Calculated properties

With MEAM (force field), we obtain for MnFe₂Ni₃ in P4/mmm (-0.5% biaxial strain in the (001) plane) a volume of 11 Å³ per atom.
With PET-OMat-S (machine-learned potential), we obtain for CsYV₂O₆ in P4/mmm a volume of 12 Å³ per atom.
Calculations on Ru5Cu2Al7 in P4/mmm with PET-OMat-S (machine-learned potential) yield a bulk modulus of 167 GPa.
Calculations on Cu2AgSn in Fm-3m with LDA yield a volume of 15 Å³ per atom.
With MACE-MPA-0 (machine-learned potential), we obtain for CdHgSeTe in R3m a volume of 34 Å³ per atom.
Calculations on K₂TaNbO₆ in Fm-3m with r2SCAN yield a mean electron mass of 0.42 electron masses.
Calculations on ordered Hf₀.₅Ti₀.₅N in Pmmn with PBE yield a lattice constant a of 3.062 Å, a lattice constant b of 5.303 Å, a lattice constant c of 5.266 Å, a density of 9.878 g/cm³, a mean distance to the nearest neighbour of 2.184 Å and a shortest distance from Hf to its first shell of neighbours of 2.227 Å.
Calculations on a sheet of NbWMoS6 with WC yield a work function of 5.9 eV.
With PBE, we obtain for CrMoN₂ in P-3m1 (remark: doubtful) an energy of formation of -0.4 eV per atom.
Calculations on ordered PbS₀.₂₅Se₀.₇₅ in P4/mmm with HSE06 yield a computed band gap of 0.6 eV.
With PBE, we obtain for Pb₂HfTiO₆ in Pmm2 (+1.5% uniaxial strain along [010]) an energy relative to the unstrained cell of 1.613 meV/atom and a uniaxial stress, positive in tension of 2.571 GPa.
With Stillinger-Weber (force field), we obtain for ordered Hg₀.₅Zn₀.₅S in P3m1 (at 2 GPa) a volume of 22 Å³ per atom.
With PBE, we obtain for a 2D form of TiSnS₄ an electron affinity of 6.3 eV.
With PBE+D3, we obtain for In₂Ga₃PAs₄ in R3m (remark: without LO-TO splitting) a top optical phonon of 346 cm⁻¹.
Calculations on CsHSO4 in P21/c (-0.8% uniaxial strain along [100]) with HSE06@PBE yield a computed band gap of 7.6 eV.
With GW (G0W0 from PBE), we obtain for Mo2S3Se in P21/m a computed band gap of 1.2 eV. Experiment gives Mo2S3Se (alloy, P63/mmc) an optical gap of 1.79 eV (1 layer, photoluminescence).
Calculations on BN in Fmm2 (-1% uniaxial strain along [001]) with GFN1-xTB (tight binding) yield a lowest optical phonon at the zone centre (negative if imaginary) of 630.8 cm⁻¹.
Calculations on NaScBi2Sb2 in Pm with PBE yield an energy of formation of -0.3 eV per atom.
With rev-vdW-DF2, we obtain for PbSnSSe in Amm2 (-1% uniaxial strain along [100]) a computed smallest direct gap of 0.656 eV.
Calculations on TiTaNb2N4 in P3m1 (-1.5% biaxial strain in the (0001) plane) with PBEsol yield a volume of 10 Å³ per atom.
Calculations on ordered ReO3-type FeZrF₆ with PBE yield a net moment of 0.5 μB per atom.
With r2SCAN, we obtain for Co₃Al₄ in C2/m a density of states within about 0.2 eV of the Fermi level of 0.842 states/eV per atom.
Calculations on rock-salt NaBr in Fm-3m (-3.6% biaxial strain in the (001) plane) with AM05 yield a mean electron mass of 0.32 electron masses.
Calculations on Ge3Si3N8 in C2 (-3% biaxial strain in the (100) plane, other dimensions held) with HSE06@PBE yield a computed smallest direct gap of 5.085 eV.
Calculations on LuGaAl₂O₆ in R3 with PBE yield a density of 6.428 g/cm³, a mean distance to the nearest neighbour of 1.941 Å, a lattice constant a of 5.108 Å, a lattice constant c of 13.54 Å and a mean distance from the Lu site to its 6 nearest neighbours of 2.213 Å.
With PBE, we obtain for SnSi₅Ge₆ in C2 (+2% biaxial strain in the (010) plane, other dimensions held) (remark: doubtful: the gap is so narrow that the bands may be inverted) a hole mass (harmonic mean over directions) of 0.052 m_e.
Calculations on rutile WO2 in P42/mnm (+1.6% biaxial strain in the (001) plane) with SCAN yield a density of states within about 0.2 eV of the Fermi level of 0.261 states/eV per atom, an energy relative to the unstrained cell of 12.24 meV/atom and a mean in-plane stress, positive in tension of 11.44 GPa.
Calculations on MgZnO2 in P4/mmm (-1.5% biaxial strain in the (001) plane) with vdW-DF-cx (remark: without LO-TO splitting) yield a top optical phonon of 473 cm⁻¹.
With PET-OMat-S (machine-learned potential), we obtain for MgZnSSe in P3m1 (+3% biaxial strain in the (0001) plane, other dimensions held) an energy relative to the unstrained cell of 14.86 meV/atom and a mean in-plane stress, positive in tension of 3.179 GPa.
With rev-vdW-DF2, we obtain for PbZrNAs in P3m1 (at 4 GPa) a density of states within about 0.2 eV of the Fermi level of 0.396 states/eV per atom and a mean Fermi velocity of 7.246 10⁵ m/s.
Calculations on a sheet of Sn4Se3S3Te2 with PBE+D3(BJ) yield a mean distance to the nearest neighbour of 2.696 Å, a height between the outermost atoms of 9.714 Å, a lattice constant a of 3.810 Å, a lattice constant b of 6.585 Å and a mean distance from the Sn site to its 6 nearest neighbours of 2.740 Å.
With rev-vdW-DF2, we obtain for Ta₂CN in P3m1 (-2% biaxial strain in the (0001) plane) a density of states within about 0.2 eV of the Fermi level of 0.552 states/eV per atom and a mean Fermi velocity of 3.706 10⁵ m/s.